Calculated properties

Formula	Symmetry	System	lab value	Functional	Computed E_gap [eV]
Ni4 Sb12 Sn1	Im-3	-	-	HSE06 hybrid DFT	0.00
hexagonal CsMgCl3	P63/mmc	-	band gap 8.5 eV	an optimally tuned hybrid with spin-orbit coupling	8.87
V2MnGa	Immm	-	-	r2SCAN meta-GGA	0.00
K2 N2 Si1	I-42d	-	-	HSE06 hybrid DFT	1.39
K6 Mn1 S4	P63mc	-	-	HSE06 hybrid DFT	2.71
Ge1 In4 S3	I4/mmm	-	-	HSE06 hybrid DFT	0.00
N2 S2	P21/c	-	-	HSE06 hybrid DFT	3.57
Ag2 F1 O3 P1	C2/c	-	-	HSE06 hybrid DFT	2.67
Cu1 Si1 Zr2	Pmn21	-	-	r2SCAN meta-GGA	0.00
Sb1 Sc2 Sn1	Cmcm	-	-	HSE06 with spin-orbit coupling	0.00
Ag2HgGeSe3S	Pmn21	-	-	G0W0 with spin-orbit coupling	0.63
Br6 K1 Rb2 Sb1	Fm-3m	-	-	r2SCAN meta-GGA	3.17
Al1 As1 Se3	Cmc21	-	-	HSE06 hybrid DFT	1.43
Ca4PtO6	R-3c	-	-	r2SCAN meta-GGA	2.86
Li3CuV4O12	C2	-	-	HSE06 hybrid DFT	2.07
Ca2 Ge2 O10 Sn1 Ti1	P-1	-	-	HSE06 hybrid DFT	4.95
Cu1 La3 S7 Si1	P63	-	-	HSE06 hybrid DFT	2.68
Pt1 Sn1 Zr1	P-62m	-	-	HSE06 hybrid DFT	0.00
Mg1 Se3 Zn2	Cmc21	-	-	HSE06 hybrid DFT	2.82
Bi1 Ca1 O5 V1	Pbca	-	-	r2SCAN+U	3.66
Ca2 Fe7 O11	C2/m	-	-	r2SCAN+U	0.42
Co1 Ge1 Hf1	Pnma	spin-unpolarized	-	r2SCAN meta-GGA	0.00
Cl4 Na1 Sc1	Pbcn	-	-	HSE06 hybrid DFT	5.31
InAlSb2	P-4m2	-	-	GW (G0W0 from r2SCAN)	1.32